Task: estimate the DFT-PBEsol result for SrGa$_2$In$_2$ (Imm2) (-1.6% isotropic strain within the (010) plane).
Answer: theoretical energy gap 0.0 eV

Q: What does WC give for Tl3CeF6 (Fm-3m) (at 2 GPa)?
A: The theoretical energy gap is 0.0 eV.

Task: estimate the WC result for WSnS$_4$ (P-6m2) (+2.4% isotropic strain within the (0001) plane).
Answer: theoretical energy gap 0.0 eV

Q: What does DFT (r2SCAN) give for Nb2O5 (I4/mmm)?
A: The theoretical energy gap is 1.4 eV.
In experiments on Nb2O5 (phase not stated), the band gap is 3.49 eV.

Task: estimate the DFT-PBEsol result for Sc$_2$GaAlO$_6$ (P-6m2) (biaxially strained by -3% in the (0001) plane, cell otherwise fixed).
Answer: theoretical energy gap 3.7 eV

Task: estimate the DFT-PBEsol result for InGaAl6N8 (No. 6) (under uniaxial strain of -1.2% in the [010] direction).
Answer: theoretical energy gap 2.4 eV

Task: estimate the hybrid DFT (HSE06) result for NaFeO2 (C2/m) (+1% biaxial strain in the (100) plane).
Answer: theoretical energy gap 2.8 eV

Q: What does optB88-vdW give for TiS$_2$ (P6$_3$mc)?
A: The theoretical energy gap is 0.0 eV.
In the lab, TiS2 (CdI2 type, P-3m1) shows a band gap of 0.3 eV (single crystal).

Task: estimate the r2SCAN+D3(BJ) result for SnZnO$_2$ (P4mm) (pressurized to 4 GPa).
Answer: theoretical energy gap 1.0 eV

Q: What does rev-vdW-DF2 give for GaP (P63/mmc) (remark: doubtful)?
A: The theoretical energy gap is 0.5 eV.
As measured, GaP (cubic, F-43m) has a band gap of 2.26 eV (300 K).

Q: What does hybrid DFT (HSE06) give for Mo4SSeTe6 (No. 156) (under biaxial strain of -1.6% in the (0001) plane)?
A: The theoretical energy gap is 0.7 eV.

Q: What does GW (G0W0@LDA) give for rock-salt CsCl (Fm-3m) (pressurized to 1.5 GPa)?
A: The theoretical energy gap is 7.7 eV.
Experimentally, CsCl (Pm-3m) at ambient pressure has a band gap of 8.3 eV.

Task: estimate the HSE06@PBE result for rock-salt AgCl (Fm-3m).
Answer: theoretical energy gap 2.4 eV
Experimentally, it has a band gap of 3.25 eV (4.2 K, optical absorption).

Q: What does DFT-PBE give for Ba$_2$LaAu$_3$O$_6$ (P4/mmm)?
A: The theoretical energy gap is 0.0 eV.

Task: estimate the PBE0 result for InAlN$_2$ (P3m1).
Answer: theoretical energy gap 2.3 eV
When Al0.5In0.5N (alloy, wurtzite, P63mc) is measured, the optical gap is 2.56 eV (film, sputtered on sapphire, degenerate n-type 10^20-10^21 cm-3, Burstein-Moss shifted).

Q: What does DFT-PBE give for Al$_4$PAs$_3$ (Amm2)?
A: The theoretical energy gap is 1.3 eV.

Task: estimate the PBE+D4 result for In$_3$Se$_2$S (Cm) (-1.5% isotropic strain within the (001) plane).
Answer: theoretical energy gap 0.7 eV

Task: estimate the AM05 result for GaAlNP (Pmm2) (-2% isotropic strain within the (001) plane).
Answer: theoretical energy gap 0.0 eV

Task: estimate the LAK result for zinc-blende SnGe (-1.5% isotropic strain within the (110) plane).
Answer: theoretical energy gap 0.0 eV

Q: What does WC give for La$_2$Co$_2$AlAs (P4mm)?
A: The theoretical energy gap is 0.0 eV.

Q: What does DFT (r2SCAN) give for ZnSe$_2$O$_5$ (Pbcn)?
A: The theoretical energy gap is 3.5 eV.

Task: estimate the DFT-PBEsol result for AsGaSe$_2$Te (R3m).
Answer: theoretical energy gap 0.0 eV

Q: What does DFT-PBE give for C (Fd-3m)?
A: The theoretical energy gap is 4.1 eV.
As measured, C (Fd-3m) has a band gap of 5.45 eV (diamond).

Q: What does optB88-vdW give for Sr$_3$ZrTi$_2$O$_9$ (P-3m1)?
A: The theoretical energy gap is 2.2 eV.